Calculated properties

When Y$_{2}$O$_{3}$ (R$\bar{3}$c) is calculated with an optimally tuned hybrid with spin-orbit coupling, the calculated VBM–CBM gap is 6.91 eV. As measured, Y2O3 (cubic, Ia-3) has a band gap of 5.6 eV.
When Ga$_{5}$BeSiBAs$_{8}$ (P$\bar{4}$2m) is calculated with G0W0 with spin-orbit coupling, the calculated VBM–CBM gap is 1.24 eV.
When HfO$_{3}$H$_{2}$ (P2$_{1}$/c) is calculated with DFT-HSE06, the calculated VBM–CBM gap is 6.63 eV.
We ran DFT-HSE06 on ZrHfO$_{4}$ (P$\bar{1}$) and found that its calculated VBM–CBM gap is 5.38 eV.
When BiIn4Sb3O16 (P-1) is calculated with DFT-HSE06, the calculated VBM–CBM gap is 2.09 eV.
When V$_{3}$MgO$_{4}$ (C2/m) is calculated with DFT-HSE06, the calculated VBM–CBM gap is 3.20 eV.
When HfPbO$_{4}$ (Pnc2) is calculated with DFT-HSE06, the calculated VBM–CBM gap is 2.79 eV.
When tetragonal BeZnGa4SnGeP8 (P-421m, No. 113) is calculated with G0W0 with spin-orbit coupling, the calculated VBM–CBM gap is 1.84 eV.
We ran DFT-HSE06 on Ge2Si2O7 (C2) and found that its calculated VBM–CBM gap is 4.48 eV.
We ran G0W0 with spin-orbit coupling on ZnBe$_{3}$Ge$_{4}$As$_{8}$ (P$\bar{4}$) and found that its calculated VBM–CBM gap is 1.41 eV.
When ZnS (Pbam) is calculated with DFT-HSE06, the calculated VBM–CBM gap is 3.45 eV. Measurements on ZnS (phase not stated) find a band gap of 3.6 eV (bulk).
When TaKO$_{3}$ (Fd$\bar{3}$m) is calculated with DD-RSH-CAM with spin-orbit coupling, the calculated VBM–CBM gap is 6.19 eV. Experiment gives TaKO3 (Fd-3m) a band gap of 4.6 eV (powder).
When Tl3Ga5O12 (Cm) is calculated with DFT-HSE06, the calculated VBM–CBM gap is 2.33 eV.
We ran DFT-HSE06 on Al$_{2}$GaInN$_{4}$ (Pmn2$_{1}$) and found that its calculated VBM–CBM gap is 3.37 eV.
When NaSi$_{2}$N$_{3}$ (P3$_{1}$) is calculated with GW (G₀W₀@r²SCAN), the calculated VBM–CBM gap is 5.21 eV.
When In$_{3}$CdGeN$_{5}$ (C222$_{1}$) is calculated with DFT-HSE06, the calculated VBM–CBM gap is 0.87 eV.
We ran G0W0 with spin-orbit coupling on Zn$_{4}$Sb$_{2}$O$_{9}$ (P$\bar{3}$c1) and found that its calculated VBM–CBM gap is 3.44 eV.
We ran DFT-r2SCAN on tetragonal Ti$_{2}$MgO$_{4}$ and found that its calculated VBM–CBM gap is 0.32 eV.
When Sc2O3 (R-3c) is calculated with DFT-r2SCAN, the calculated VBM–CBM gap is 4.75 eV. Measurements on Sc2O3 (Ia-3) find an optical gap of 5.65 eV (polycrystal, Tauc analysis of the UV absorption edge).
When rhombohedral In$_{2}$O$_{3}$ is calculated with G0W0 with spin-orbit coupling, the calculated VBM–CBM gap is 2.99 eV. In the lab, In2O3 (R-3c) shows an optical gap of 3.7 eV (corundum (α)).
When Cd$_{2}$Sr$_{3}$Sb$_{2}$F$_{4}$ (I4/mmm) is calculated with evGW0, the calculated VBM–CBM gap is 2.08 eV.
We ran DFT-r2SCAN on Ca$_{4}$Ge$_{3}$Si (Pm) and found that its calculated VBM–CBM gap is 0.00 eV.
When Al2Si8C9O (P21) (start: r²SCAN) is calculated with GW (G₀W₀@r²SCAN), the calculated VBM–CBM gap is 3.64 eV.
We ran DFT-HSE06 on Hf2ZrO3 (P-62m) and found that its calculated VBM–CBM gap is 0.26 eV.